First-principles data

* ordered Sn0.25Ge0.75Se in R-3m: DFT-PBEsol heat of formation -0.29 eV per atom
* Fe2CrMn in Fm-3m: SOGGA11 theoretical electronic band gap 0.00 eV
* Cu2HgSiSeTe3 in Cm, +3% biaxial strain in the (100) plane: DFT-PBEsol atomic volume 27.0 Å3/atom
* Mo5Cu2 in C2/m: BEEF-vdW (remark: doubtful: it includes the strain energy of another functional's geometry) heat of formation 0.32 eV per atom
* GeCl3F3Si in C2/m, under an applied pressure of 1 GPa: r²SCAN+D3(BJ) electron effective mass m* 0.80 m₀
* Rb6Bi2SC4O16 in Fd-3: MACE-MPA-0 (machine-learned potential) atomic volume 17.9 Å3/atom
* BaCdO2 in P4/mmm: DFT (LDA) atomic volume 16.6 Å3/atom [measured: BaCdO2 (Pnma): volume = 16.86 Å³/atom (diffraction)]
* Li4YSc3Te8 in C2/m: DFT-PBEsol theoretical smallest direct gap 0.448 eV
* Ni3Sn4 in C2/m, -3.6% uniaxial strain along [100]: HSEsol theoretical electronic band gap 0.00 eV [measured: unstrained Ni3Sn4 (C2/m): band gap = 0 eV (metallic, no gap)]
* ordered Hg0.2Mg0.8S in I-4, uniaxially strained by +1.5% along [110]: CHGNet 0.3.0 (machine-learned potential) ΔE vs. the undeformed cell 0.307 meV atom⁻¹, σ (uniaxial, tension positive) 0.204 GPa
* Li2MoS4 in I-42m: DFT (LDA) atomic volume 21.7 Å3/atom
* FeCoIn in P3m1: DFT-PBEsol net spin moment 1.07 μB per atom
* MgPb2Zn3Te6 in Pmm2, lattice fixed to that of MgCd2Zn3Te6: DFT-PBEsol theoretical electronic band gap 0.68 eV
* magnesium orthotitanate (Mg2TiO4) in Imma, under an applied pressure of 16 GPa: DFT-HSE06 a 5.714 angstrom, lattice parameter b 11.74 angstrom, lattice constant c 8.159 angstrom, ρ_calc 3.894 g/cc, average nearest-neighbour interatomic distance 1.861 angstrom, smallest first-neighbour distance of magnesium 1.990 angstrom [measured: Mg2TiO4 (Fd-3m) at ambient pressure: density = 3.52 g/cm³ (293 K)]
* rock-salt CaO in Fm-3m, -3.6% biaxial strain in the (110) plane, other dimensions held: HLE17 harmonic mean of the directional hole effective masses 1.011 m₀
* Cd3Y3AgCuZn in P-6: PET-OMat-S (machine-learned potential) (remark: without LO-TO splitting) highest-frequency Γ mode without LO–TO splitting 166 cm-1
* Sr4PbSeI2 in P2/m, lattice fixed to that of Ba4PbSeI2: DFT-r2SCAN theoretical smallest direct gap 0.208 eV
* LiO2Br in P4_2/ncm, -2.4% (001) biaxial strain: MACE-MPA-0+D3(BJ) (machine-learned potential) ΔE vs. the undeformed cell 2.922 meV atom⁻¹, mean in-plane normal stress in the tension-positive convention -1.480 GPa
* cubic perovskite strontium stannate: DFT-r2SCAN atomic volume 13.5 Å3/atom [measured: SrSnO3 (Pnma): volume = 13.13 Å³/atom (diffraction)]
* Ti2WAl in P4/mmm: DFT (LDA) Debye temperature from elastic constants 415.7 K
* RbClF in I4/mmm: DFT (LDA) electron effective mass m* 1.31 m₀
* PdPt3Si4 in P-1: DFT-r2SCAN a 6.644 angstrom, lattice parameter b 6.652 angstrom, lattice constant c 6.965 angstrom, ρ_calc 11.13 g/cc, average nearest-neighbour interatomic distance 2.421 angstrom, smallest first-neighbour distance of platinum 2.406 angstrom
* AgPd2Zn in Fm-3m, starting from the I4/mmm structure: DFT-r2SCAN atomic volume 15.0 Å3/atom
* FePdS2 in P-6m2, under an applied pressure of 16 GPa: DFT (LDA) (remark: doubtful) spin polarization around the Fermi energy -3.39 %, largest single-site spin moment (m_max) 0.087 Bohr magnetons